formula; space group; system; method; remark; average volume per atom [Å³ per atom]; measured
Ba2ZrTiO6; P4/mmm; -1.5% biaxial strain in the (001) plane; PBE; -; 14; -
SiCO4; Cmmm; at 3 GPa; SevenNet-l3i5+D3(BJ) (machine-learned potential); doubtful: it relaxed to a cell whose proportions differ from the given one's by over 8%; 8; -
WMoSiN; Pmm2; +2% uniaxial strain along [010]; PBEsol; -; 13; -
NbSiC2; P63mc; -; r2SCAN+rVV10+SOC; -; 12; -
ordered Mg0.5Zn0.5O; P3m1; -; PBE; -; 12; -
Cd6SeTe5; P3m1; -; Stillinger-Weber (force field); -; 33; -
ordered Ta0.25Nb0.75N; Pmm2; +4.5% biaxial strain in the (001) plane; PBEsol; -; 11; -
Ag2InScO4; P-3m1; -; PET-MAD-S 1.6 (machine-learned potential); -; 14; -
Cs2MnSe2; Ibam; -; MACE-MPA-0 (machine-learned potential); -; 37; volume 36.33 Å³/atom (diffraction)
Ta3CoNi2C; Fd-3m; -; PBE; -; 13; -
ZnGeN2; P3m1; -; r2SCAN+D3(BJ); -; 12; ZnGeN2 (Pna21): volume 11.40 Å³/atom (diffraction)
Si3Ge2Sn; Imm2; -0.5% biaxial strain in the (001) plane; PET-OMat-S (machine-learned potential); -; 24; -
Ni2Ga; P63/mmc; -; PBEsol; -; 11; -
NaHgSc2Te4; P4/mmm; -; AM05; -; 27; -
orthorhombic LaGaO3; Pnma; -; SevenNet-0 (machine-learned potential); -; 12; volume 11.78 Å³/atom (diffraction)
w-boron nitride; P63mc; +1% biaxial strain in the (10-10) plane; GFN1-xTB (tight binding); -; 6; unstrained BN (F-43m): volume 5.91 Å³/atom (diffraction)
Y4GaN5; R-3m; -; PBEsol; -; 13; -
GeSiO4; F-43m; -; MACE-MPA-0 (machine-learned potential); -; 19; -
indium(III) antimonide; -; +1% uniaxial strain along [001]; PBE; -; 37; unstrained InSb (F-43m): volume 33.98 Å³/atom (diffraction)
ordered Ge0.875Si0.125; P3m1; -; GFN1-xTB (tight binding); -; 24; -
Fe2Pt3Ni3; P-4m2; -; PBE; -; 13; -
TaRuAgCo; Pmmm; -; PBEsol; -; 14; -
4H-carborundum; -; -1% uniaxial strain along [11-20]; GFN1-xTB (tight binding); -; 11; unstrained SiC (R3m): volume 10.35 Å³/atom (diffraction)
diamond-cubic Ge; Fd-3m; at 1.5 GPa; GFN1-xTB (tight binding); -; 24; Ge (Fd-3m) at ambient pressure: volume 22.64 Å³/atom (298 K, diffraction)